First-principles data

Formula; Symmetry; System; Method; Remark; Calculated band gap [eV]; expt.
ZrCl; P-3m1, trigonal; two-dimensional structure, 3 layers; HSE03; -; 0.00; -
Sn6S2SeTe3 (010) surface; C2/m, monoclinic; 6.4 Å film; DFT (LDA); -; 0.00; -
Y2TeSe (110) surface; P4mm, tetragonal; 5.8 Å film; vdW-DF3-opt1; -; 0.00; -
Hf2SSe3; P2/m, monoclinic; two-dimensional structure, 1 layer; MS-PBEl; -; 0.81; bulk Hf2SSe3 (alloy, P-3m1): band gap = 1.35 eV (300 K, optical absorption edge)
Mg3In2Ga; -; (010) surface slab, about 14 Å thick ({110} on the underlying tetragonal axes), with Pb for the outermost Ga; HISS; -; 0.00; -
MgYCo4; F-43m; -; DFT (LDA); -; 0.00; -
CrIr; P4/mmm, tetragonal; -; HISS; -; 0.00; -
BaZrF6; Cmme, orthorhombic; -; GW (G0W0@r2SCAN); -; 10.52; -
TbRh2B2C (100) surface; I4/mmm, tetragonal; 3.8 Å film; DFT-HSE06; -; 0.00; -
Cu4Zn2SnPbS8; Pm, monoclinic; -; WC; -; 0.00; -
Cd2SeTe (110) surface; Pmn2_1, orthorhombic; 8.0 Å film; HSE06@PBE; -; 1.73; -
CuIn2AsTe2 (100) surface; I-4m2, tetragonal; 8.7 Å film; PBEsol+D3(BJ); doubtful: the gap is so narrow that the bands may be crossed or inverted; 0.14; -